Calculated properties

## AgMnO₂ [C2/m, #12], -1% biaxial strain in the (100) plane
DFT (r2SCAN) results
remark: not the ground state
lattice constant a: 5.600 Å
lattice constant b: 2.867 Å
lattice constant c: 6.280 Å
density: 6.509 g/cm³
mean distance to the nearest neighbour: 1.965 Å
shortest distance from O to its first shell of neighbours: 1.924 Å

## α-SnS, -2.4% biaxial strain in the (010) plane
DFT (r2SCAN) results
lattice constant a: 11.07 Å
lattice constant b: 4.011 Å
lattice constant c: 4.440 Å
density: 5.079 g/cm³
mean distance to the nearest neighbour: 2.629 Å
shortest distance from S to its first shell of neighbours: 2.629 Å
experiment: SnS (orthorhombic, Pnma): a = 4.329 Å (a, setting, XRD, on the paper's own axes); unstrained SnS (Pnma): density = 5.08 g/cm³ (288 to 298 K)

## LaIrH6 [R-3m]
DFT (r2SCAN) results
lattice constant a: 4.673 Å
lattice constant c: 11.92 Å
density: 7.452 g/cm³
mean distance to the nearest neighbour: 1.769 Å
shortest distance from H to its first shell of neighbours: 1.654 Å
longest distance from H to its first shell of neighbours: 1.654 Å

## MgCu2SiSe4 [Pmn21], +1.2% uniaxial strain along [010]
DFT (r2SCAN) results
lattice constant a: 7.916 Å
lattice constant b: 6.863 Å
lattice constant c: 6.499 Å
density: 4.660 g/cm³
mean distance to the nearest neighbour: 2.360 Å
shortest distance from Mg to its first shell of neighbours: 2.563 Å
experiment: MgCu2SiSe4 (Pmn21): a = 7.953, b = 6.797, c = 6.507 Å (293 K, diffraction, on the paper's own axes); unstrained MgCu2SiSe4 (orthorhombic, Pmn21): density = 4.676 g/cm³ (single crystal, calculated from X-ray cell)